DFT results

BaCu2O3 [Fddd] by r²SCAN+U → largest atom-resolved magnetic moment 0.61 μB, μ_0M 0.00 T, ferromagnetic stabilization energy relative to the lowest competing magnetic order -34.6 meV per magnetic atom
SrTi2H6 (strontium titanium hydride) [Cmcm] by DFT-r2SCAN → largest atom-resolved magnetic moment 0.69 μB, μ_0M 0.00 T, ferromagnetic stabilization energy relative to the lowest competing magnetic order -73 meV per magnetic atom
Zn2TiTe4 (zinc titanium telluride) [Pnnm] by r²SCAN+rVV10 (remark: the magnetic order is undecided) → largest atom-resolved magnetic moment 0.10 μB, μ_0M 0.00 T, magnitude of the spin polarisation of the Fermi-level density of states 43 %, ferromagnetic stabilization energy relative to the lowest competing magnetic order 1 meV per magnetic atom
Nb2Se5 [C2/m] by r²SCAN+rVV10 (remark: the magnetic order is undecided) → largest atom-resolved magnetic moment 0.33 μB, μ_0M 0.00 T, magnitude of the spin polarisation of the Fermi-level density of states 0.00 %, ferromagnetic stabilization energy relative to the lowest competing magnetic order -3 meV per magnetic atom
VTcO4 (vanadium technetium oxide) [I4_1md] by DFT-r2SCAN → largest atom-resolved magnetic moment 1.50 μB, μ_0M 0.00 T, ferromagnetic stabilization energy relative to the lowest competing magnetic order -18 meV per magnetic atom
Cu3NiO6 [P21/m] by r²SCAN+U (remark: the magnetic order is undecided) → largest atom-resolved magnetic moment 0.23 μB, μ_0M 0.00 T, magnitude of the spin polarisation of the Fermi-level density of states 0.00 %, ferromagnetic stabilization energy relative to the lowest competing magnetic order 0.0 meV per magnetic atom
Sr3ScMoO6 (strontium scandium molybdenum oxide) [R-3c] by DFT-r2SCAN → largest atom-resolved magnetic moment 1.47 μB, μ_0M 0.00 T, ferromagnetic stabilization energy relative to the lowest competing magnetic order -62 meV per magnetic atom
V6InSn intermetallic [P4/mmm] by DFT-r2SCAN → largest atom-resolved magnetic moment 1.98 μB, μ_0M 0.00 T, magnitude of the spin polarisation of the Fermi-level density of states 0.00 %
MoCrInC (molybdenum chromium indium carbide) [P-6m2] by DFT-PBEsol (remark: the magnetic order is undecided) → largest atom-resolved magnetic moment 0.93 μB, μ_0M 0.00 T, magnitude of the spin polarisation of the Fermi-level density of states 0.00 %, ferromagnetic stabilization energy relative to the lowest competing magnetic order -2 meV per magnetic atom
V3As2Se3 [C2/m] by r²SCAN+rVV10 → largest atom-resolved magnetic moment 1.85 μB, μ_0M 0.00 T, magnitude of the spin polarisation of the Fermi-level density of states 0.00 %, ferromagnetic stabilization energy relative to the lowest competing magnetic order -50 meV per magnetic atom
perovskite KNiF3 [Pm-3m] by DFT-HSE06 → largest atom-resolved magnetic moment 1.75 μB, μ_0M 0.00 T, ferromagnetic stabilization energy relative to the lowest competing magnetic order -67 meV per magnetic atom [observed: ordered moment = 2.2 μB (perovskite, for Ni)]
Nd2ZnIrO6 [P21/c] by DFT-r2SCAN (remark: 4f moments left out) → largest atom-resolved magnetic moment 0.45 μB, μ_0M 0.00 T, ferromagnetic stabilization energy relative to the lowest competing magnetic order -3 meV per magnetic atom [observed: ordered moment = 2.4 μB (monoclinic double perovskite, for Nd, 4 K, neutron powder diffraction)]